Simulation summary

| formula | symmetry | experimental value | method | remark | formation energy [eV per atom] |
|---|---|---|---|---|---|
| Al2In2NSb3 | Pmm2 | - | PBEsol | - | 0.0 |
| As3GeHg2PSn | P1 | - | HSE06 | - | 0.0 |
| Ca3CdCl4F4 | Pm | - | SevenNet-0+D3(BJ) (machine-learned potential) | - | -2.9 |
| PbS4Zn3 | P-43m | - | optB88-vdW | - | -0.8 |
| Cs2OP2S5 | Imm2 | - | PBEsol | - | -1.0 |
| Al5AsSb4 | R3m | - | SCAN | doubtful: it includes the strain energy of another functional's geometry | -0.3 |
| Cd5MgS4Te2 | P3m1 | - | LDA | doubtful: it includes the strain energy of another functional's geometry | -0.7 |
| Cu2Ga2MgTi | P-3m1 | - | HSE06 | doubtful: it includes the strain energy of another functional's geometry | -0.3 |
| Zr3Bi2 | R-3m | - | r2SCAN | - | -0.3 |
| Sc2Te2Se | Cc | - | PET-OMAD-S (machine-learned potential) | - | -1.3 |
| Ba3HfZr2O9 | P-3m1 | - | LDA | doubtful: it includes the strain energy of another functional's geometry | -3.7 |
| β-Si2Sr | - | formation enthalpy -120.9 kJ/mol (298 K, Knudsen effusion mass spectrometry and weight loss) | PBEsol | - | -0.4 |
| CdHg2Te4Zn | Cm | - | rMS-RPBEl | doubtful: it includes the strain energy of another functional's geometry | -0.3 |
| Ag2MnS3SeSi | Cm | - | HSE06 | - | -0.6 |
| AgORb5STe | P4mm | - | r2SCAN+D3(BJ)-ATM | doubtful: it includes the strain energy of another functional's geometry | -1.1 |
| HfN3VZr | P3m1 | - | HSE06 | not the ground state; doubtful: it includes the strain energy of another functional's geometry | -1.5 |
| Ba2MnO6Zr | Fm-3m | - | HSE06 | not the ground state | -2.8 |
| HfNbZn2 | Fm-3m | - | LDA | - | 0.0 |
| N2TiZn2Zr3 | Pm | - | r2SCAN | - | -1.1 |
| Ca2HfIr4Zr3 | C222 | - | PBEsol | - | -0.7 |
| Cs2HgTe | Fm-3m | - | HSE06 | - | -0.8 |
| MgCdSi2As4 | I-4 | - | rev-vdW-DF2 | doubtful: it includes the strain energy of another functional's geometry | -0.2 |
| Cd2Mg3Se6Zn | P1 | - | HSE06 | - | -1.1 |
| CaCl4Cu2 | P-42m | - | r2SCAN | - | -1.4 |
| BeCdSSe | P3m1 | - | r2SCAN+rVV10 | - | -0.8 |
| HfIrNbTa | F-43m | - | r2SCAN | - | -0.5 |
| PbSn2Te4Zn | C2/m | - | r2SCAN | - | -0.3 |
| Sr2Pb | Fm-3m | - | WC | - | -0.6 |
| AuBaNaTe2 | P2/c | - | LDA | doubtful: it includes the strain energy of another functional's geometry | -0.9 |
| Cr2Tl | I4/mmm | - | mBEEF | - | 0.7 |
| MgCd3SeTe3 | Cm | - | r2SCAN | - | -0.7 |
| Bi2SO6 | Ccce | - | PBEsol+D3(BJ) | doubtful: it includes the strain energy of another functional's geometry | -1.5 |